First-principles data

formula  symmetry  case  theory  remark  result  experimental value
In3Se3S  P-3m1  -  r2SCAN+rVV10  -  computed bandgap energy 0.27 eV  -
Ba2SnAs4  I-42d  -  r2SCAN meta-GGA  -  mean atomic volume 32.3 Å3/atom  -
Ti4CuAu3  Pmm2  -  r2SCAN meta-GGA  -  magnetization M 0.00 μB per atom  -
Sr2CuRuO6  P4/mbm  -  r2SCAN meta-GGA  -  total DOS at the Fermi energy 0.147 per eV per atom  -
orthorhombic bixbyite Mn2O3  -  -  r2SCAN+U  -  mean atomic volume 10.6 Å3/atom  volume 10.43 Å³/atom (diffraction)
Bi7As9O24  P1  -  r2SCAN meta-GGA  -  G 20 GPa; elastic modulus 48 GPa  -
Hf10Ta6C15  Im-3m  -  r2SCAN meta-GGA  -  magnetization M 0.00 μB per atom  -
Os4ZnAl6Si  P4mm  -  r2SCAN meta-GGA  -  formation enthalpy -0.53 eV atom⁻¹  -
TlUVO6  P21/c  (100) slab, same facet, different termination  r2SCAN meta-GGA  -  surface energy 0.18 J m-2  -
CuInZrS3  Cmcm  -  r2SCAN+rVV10  -  bulk modulus K 46 GPa  -
Be5Se7  Cm  ISPIN = 1  r2SCAN+rVV10  -  mean atomic volume 19.1 Å3/atom  -
AcWO4Cl  P21/c  -  an optimally tuned hybrid with spin-orbit coupling  -  computed bandgap energy 6.74 eV  -
Ag2Hg2SiSe3S2  P1  -  r2SCAN meta-GGA  -  mean atomic volume 25.1 Å3/atom  -
Mg3Hg(SO4)4  P-4m2  (112) slab  r2SCAN meta-GGA  perhaps lowered by a distortion  surface energy 0.33 J m-2  -
NiGeTeO6  P-31c  -  r2SCAN+U  -  mean atomic volume 10.6 Å3/atom  -
Sc3GaO6  R-3  -  r2SCAN meta-GGA  -  formation enthalpy -3.40 eV atom⁻¹  -